## (110)-oriented Pb<sub>2</sub>Na<sub>3</sub> surface [C2/m, no. 12], 15.2 Å thick layer
PBE results
work function: 2.76 eV

## Ni<sub>3</sub>Co<sub>2</sub>Si<sub>10</sub> [Immm, no. 71]
SCAN results
density of states within about 0.4 eV of the Fermi level: 0.150 states/eV per atom

## ordered Na<sub>0.5</sub>Li<sub>0.5</sub>Ta<sub>0.5</sub>Nb<sub>0.5</sub>S<sub>3</sub> [R3, no. 146]
MACE-MPA-0 (machine-learned potential) results
elastic constant C11: 60.77 GPa
elastic constant C12: 37.16 GPa
elastic constant C13: 28.17 GPa
elastic constant C33: 71.93 GPa
elastic constant C44: -10.01 GPa
highest zone-centre vibration of the computed cell: 438.8 cm⁻¹

## (100)-oriented D022 Ni<sub>3</sub>V surface [I4/mmm, no. 139], 5.2 Å thick layer
SevenNet-0 (machine-learned potential) results
surface energy: 2.28 J/m2

## (100)-oriented ordered LaGa<sub>0.5</sub>Al<sub>0.5</sub>O<sub>3</sub> surface [I4/m, no. 87], 10.8 Å thick layer
HSE06@PBE results
calculated band gap: 4.98 eV

## (110)-oriented SnHfS<sub>4</sub> surface [Imma, no. 74], 7.8 Å thick layer
r²SCAN results
electron affinity: 5.23 eV

## zinc-blende AlP [F-43m], neutral Al vacancy, 32-atom cell
vdW-DF-cx results
remark: doubtful: the moment doesn't fit the electron count, so bands are partly filled on this k-mesh
calculated widest gap near the Fermi level: 1.106 eV
calculated gap between filled and empty levels: 0.000 eV
observed: undoped AlP (F-43m): band gap = 2.45 eV (300 K, indirect absorption edge)

## ordered PbSe<sub>0.5</sub>Te<sub>0.5</sub> [P4mm, no. 99], V<sub>Se</sub><sup>×</sup> center, 32-atom simulation cell, with respect to the elemental phases
PET-OMAD-S (machine-learned potential) results
formation energy: 2.14 eV